We ran HSE06 hybrid DFT on monoclinic Sr4Cu2O7 (P21/c) and found that its ε(0) is 14.
We ran r2SCAN+U, with HSE06's ε∞ on triclinic Ga2V4O11 (P-1) and found that its ε(0) is 24.
We ran r2SCAN0 on trigonal GaSiO3 (P-31m) and found that its ε(0) is 7.
When tetragonal Na2CaP4O12 (P4/nbm) is calculated with r2SCAN meta-GGA, the ε(0) is 7.
We ran r2SCANh on monoclinic Ba2Bi2O2Te3 (C2/m) and found that its ε(0) is 46.
When CsHg2Cl5 (P21/m) is calculated with r2SCAN+rVV10, the ε(0) is 12.
When tetragonal MgAl2SiN4 (I-42m) is calculated with r2SCAN meta-GGA, the ε(0) is 8.
When cubic double perovskite strontium aluminum tantalate is calculated with r2SCAN meta-GGA, the ε(0) is 23. As measured, Sr2AlTaO6 (Fm-3m) has a static permittivity of 12.
We ran r2SCAN+U, with HSE06's ε∞ on orthorhombic MnVSbO6 (Pbcn) and found that its ε(0) is 14.
We ran HSE06 hybrid DFT on α-lithium aluminate (R-3m) and found that its ε(0) is 12.
We ran HSE06 hybrid DFT on tetragonal PbLa2Te4 (I-42d) and found that its ε(0) is 58.
When cristobalite-type BPO4 (I-4) is calculated with r2SCAN0, the ε(0) is 4.
When Sm2Zr2O7 (Fd-3m) is calculated with r2SCANh, the ε(0) is 33. Measurements on it find a static permittivity of 20.5 (ceramic).
When hexagonal Ga2BP3O12 (P63/m) is calculated with r2SCANh, the ε(0) is 6.
When monoclinic Li4CoMn3(PO4)4 (Pm) is calculated with r2SCAN+U, with HSE06's ε∞, the ε(0) is 9.
When tetragonal ZrGeO4 (zirconium germanate) (I41/a) is calculated with PBE0, the ε(0) is 16.
We ran HSE06+D3 on cubic La3Ga5O12 (lanthanum gallium garnet) (Ia-3d) and found that its ε(0) is 13.
When monoclinic Ni2V2O7 (nickel pyrovanadate) (P21/c) is calculated with r2SCAN+U, with HSE06's ε∞, the ε(0) is 8.
When orthorhombic ordered Mg0.25Cd0.75Te (Amm2) is calculated with r2SCANh, the ε(0) is 9.
We ran r2SCAN+rVV10, with HSE06's ε∞ on tetragonal Mg4MnTe5 (I-4) and found that its ε(0) is 7.
When Sr2CoTeO6 (R-3) is calculated with r2SCAN+U, with HSE06's ε∞, the ε(0) is 16.
We ran r2SCANh on monoclinic TbSnO3Cl (C2/m) and found that its ε(0) is 10.
We ran r2SCAN0 on monoclinic Sr2Ge3O8 (P21/c) and found that its ε(0) is 9.
We ran r2SCAN+U, with HSE06's ε∞ on monoclinic Ca2TaMoO6 (P21/c) and found that its ε(0) is 19.
When cubic BeTe (beryllium telluride) (F-43m) is calculated with HSE06 hybrid DFT, the ε(0) is 8.
We ran r2SCAN meta-GGA on wurtz-stannite Cu2MgSiSe4 and found that its ε(0) is 9.
We ran r2SCAN meta-GGA on rhombohedral Be3Si9B36C (R3m) and found that its ε(0) is 11.
We ran r2SCAN meta-GGA on tetragonal Cu2MgGeTe4 (I-42m) and found that its ε(0) is 14.
When chalcopyrite ZnSiAs2 (I-42d) is calculated with HSEsol, the ε(0) is 12.
When grossite calcium dialuminate is calculated with r2SCAN0, the ε(0) is 8. When CaAl4O7 (C2/c) is measured, the static permittivity is 8.45 (powder, microwave dielectric measurement).
We ran r2SCAN+U, with HSE06's ε∞ on trigonal K2Fe2O(BO3)2 (P321) and found that its ε(0) is 8.
When orthorhombic beryllium silicon nitride (Pna21) is calculated with r2SCAN meta-GGA, the ε(0) is 8.